{"compound": "Ga2Te5", "space_group": "I4/m", "experiment": "Ga2Te5 (I4/m): smallest direct gap = 1.36 eV (film, optical absorption corrected for scattering)", "method": "DFT-PBEsol", "theoretical maximum bandgap in the neighbourhood of the Fermi energy [eV]": 0.755, "theoretical gap between the highest occupied and lowest unoccupied levels [eV]": 0.755}
{"compound": "NaLa2TaO6 (sodium lanthanum tantalum oxide)", "space_group": "R3", "system": "N_O (site 1 of 2), 1/24 substitution", "method": "DFT-HSE06", "theoretical maximum bandgap in the neighbourhood of the Fermi energy [eV]": 2.648, "theoretical gap between the highest occupied and lowest unoccupied levels [eV]": 2.417, "total spin moment ms of the cell [μ_B]": 1, "largest on-site spin moment [μ_B]": 0.704}
{"compound": "PNO", "space_group": "Cc", "system": "As_N, 12.5% As-doped", "method": "LMBJ", "theoretical maximum bandgap in the neighbourhood of the Fermi energy [eV]": 4.256, "theoretical gap between the highest occupied and lowest unoccupied levels [eV]": 4.256}
{"compound": "SrTiP2O8", "space_group": "C2/c", "system": "Cl_O (site 4 of 4), 6.25% Cl-doped", "experiment": "undoped SrTiP2O8 (phase not stated): optical gap = 3.6 eV (UV absorption edge, UV-Vis absorption)", "method": "DFT-PBEsol", "theoretical maximum bandgap in the neighbourhood of the Fermi energy [eV]": 2.628, "theoretical gap between the highest occupied and lowest unoccupied levels [eV]": 0.000}
{"compound": "SrNb2O6 (strontium niobium oxide)", "space_group": "C2/m", "system": "Cl_O (site 1 of 3), 1/18 substitution", "experiment": "undoped SrNb2O6 (P21/c): band gap = 4.18 eV (powder, UV-vis diffuse reflectance absorption edge)", "method": "GW (G₀W₀@r2SCAN)", "theoretical maximum bandgap in the neighbourhood of the Fermi energy [eV]": 3.574, "theoretical gap between the highest occupied and lowest unoccupied levels [eV]": 2.016}
{"compound": "MgZnMo2N4 (magnesium zinc molybdenum nitride)", "space_group": "P-3m1", "system": "O_N (next to 3 Mg and 3 Mo), 1/16 substitution", "method": "GAM", "theoretical maximum bandgap in the neighbourhood of the Fermi energy [eV]": 0.407, "theoretical gap between the highest occupied and lowest unoccupied levels [eV]": 0.000}
{"compound": "RbCu2Br3 (rubidium copper bromide)", "space_group": "Cmcm", "system": "Se_Br (4-fold site), 1/12 substitution", "method": "B3LYP", "theoretical maximum bandgap in the neighbourhood of the Fermi energy [eV]": 1.815, "theoretical gap between the highest occupied and lowest unoccupied levels [eV]": 1.441, "total spin moment ms of the cell [μ_B]": 1, "largest on-site spin moment [μ_B]": 0.211}
{"compound": "SnGe3Se3Te", "space_group": "Pm", "method": "r2SCAN+rVV10", "theoretical maximum bandgap in the neighbourhood of the Fermi energy [eV]": 0.737, "theoretical gap between the highest occupied and lowest unoccupied levels [eV]": 0.737}
{"compound": "Al5P4Sb", "space_group": "I-4", "system": "Sn_P, 1/16 substitution", "method": "DFT (LDA)", "theoretical maximum bandgap in the neighbourhood of the Fermi energy [eV]": 0.661, "theoretical gap between the highest occupied and lowest unoccupied levels [eV]": 0.000}
{"compound": "Hg3Zn4Te7 (mercury zinc telluride)", "space_group": "Cm", "system": "Cd_Zn (site 4 of 4), 1/12 substitution", "method": "M06", "theoretical maximum bandgap in the neighbourhood of the Fermi energy [eV]": 1.459, "theoretical gap between the highest occupied and lowest unoccupied levels [eV]": 1.459}
{"compound": "HfS3 (hafnium sulfide)", "space_group": "P21/m", "system": "Y_Hf, 1/8 substitution", "experiment": "undoped HfS3 (ZrSe3 type, P21/m): optical gap = 2.8 eV (optical absorption)", "method": "HISS", "theoretical maximum bandgap in the neighbourhood of the Fermi energy [eV]": 1.852, "theoretical gap between the highest occupied and lowest unoccupied levels [eV]": 0.365, "total spin moment ms of the cell [μ_B]": 1, "largest on-site spin moment [μ_B]": 0.094}
{"compound": "γ-WO3", "system": "Ir_W (site 2 of 2), 1/8 substitution", "experiment": "undoped WO3 (P21/c): band gap = 2.6 eV", "method": "DD-PBE0", "remark": "doubtful: the moment doesn't fit the electron count, so bands are partly filled on this k-mesh", "theoretical maximum bandgap in the neighbourhood of the Fermi energy [eV]": 0.394, "theoretical gap between the highest occupied and lowest unoccupied levels [eV]": 0.000, "total spin moment ms of the cell [μ_B]": 2, "largest on-site spin moment [μ_B]": 0.802}
{"compound": "Ti3GeO8", "space_group": "P2", "system": "V_O[0] (site 2 of 4), supercell of 24 atoms", "method": "DFT-PBEsol", "theoretical maximum bandgap in the neighbourhood of the Fermi energy [eV]": 1.335, "theoretical gap between the highest occupied and lowest unoccupied levels [eV]": 1.335}
{"compound": "Ge7S2Se4Te", "space_group": "Cm", "system": "V_S[0] (site 1 of 2), supercell of 42 atoms", "method": "DFT-HSE06", "theoretical maximum bandgap in the neighbourhood of the Fermi energy [eV]": 0.256, "theoretical gap between the highest occupied and lowest unoccupied levels [eV]": 0.256}
{"compound": "tetragonal scheelite BiVO4", "space_group": "I41/a", "system": "Cd substituting for Bi, 1 in 4", "method": "rSCAN", "theoretical maximum bandgap in the neighbourhood of the Fermi energy [eV]": 2.329, "theoretical gap between the highest occupied and lowest unoccupied levels [eV]": 0.000}
{"compound": "Sn2Ge3SeTe4", "space_group": "Cm", "system": "V_Te[0] (site 3 of 4), supercell of 30 atoms", "method": "DFT-HSE06", "theoretical maximum bandgap in the neighbourhood of the Fermi energy [eV]": 0.308, "theoretical gap between the highest occupied and lowest unoccupied levels [eV]": 0.000}
{"compound": "InGa3Al4As8 (indium gallium aluminum arsenide)", "space_group": "Pm", "system": "V_As[0] (site 7 of 8), supercell of 64 atoms", "method": "DFT-HSE06", "theoretical maximum bandgap in the neighbourhood of the Fermi energy [eV]": 0.651, "theoretical gap between the highest occupied and lowest unoccupied levels [eV]": 0.000, "total spin moment ms of the cell [μ_B]": 1, "largest on-site spin moment [μ_B]": 0.097}
{"compound": "CsIrS2 (cesium iridium sulfide)", "space_group": "P63/mmc", "method": "CAM-B3LYP+SOC", "theoretical maximum bandgap in the neighbourhood of the Fermi energy [eV]": 5.149, "theoretical gap between the highest occupied and lowest unoccupied levels [eV]": 5.149}
{"compound": "Ba2AuN (barium gold nitride)", "space_group": "R-3m", "system": "As_N, 1/13 substitution", "method": "HSE06+SOC", "theoretical maximum bandgap in the neighbourhood of the Fermi energy [eV]": 1.253, "theoretical gap between the highest occupied and lowest unoccupied levels [eV]": 1.253}
{"compound": "SrSiO3", "space_group": "P-1", "method": "DFT-HSE06", "theoretical maximum bandgap in the neighbourhood of the Fermi energy [eV]": 6.170, "theoretical gap between the highest occupied and lowest unoccupied levels [eV]": 6.170}
{"compound": "Zn3STe2", "space_group": "C222", "system": "neutral Zn interstitial, 24-atom cell", "method": "N12", "theoretical maximum bandgap in the neighbourhood of the Fermi energy [eV]": 0.265, "theoretical gap between the highest occupied and lowest unoccupied levels [eV]": 0.265}
{"compound": "AcScO3 (actinium scandium oxide)", "space_group": "R-3c", "method": "DFT-HSE06", "theoretical maximum bandgap in the neighbourhood of the Fermi energy [eV]": 5.742, "theoretical gap between the highest occupied and lowest unoccupied levels [eV]": 5.742}
{"compound": "CsPbF3 (cesium lead fluoride)", "space_group": "R3c", "system": "V_F[0], supercell of 30 atoms", "method": "DD-RSH-CAM", "theoretical maximum bandgap in the neighbourhood of the Fermi energy [eV]": 2.648, "theoretical gap between the highest occupied and lowest unoccupied levels [eV]": 2.453, "total spin moment ms of the cell [μ_B]": 1, "largest on-site spin moment [μ_B]": 0.270}
{"compound": "Al6As5Sb", "space_group": "C222", "system": "V_As[0] (site 2 of 3), supercell of 24 atoms", "method": "DD-PBE0", "theoretical maximum bandgap in the neighbourhood of the Fermi energy [eV]": 0.272, "theoretical gap between the highest occupied and lowest unoccupied levels [eV]": 0.000}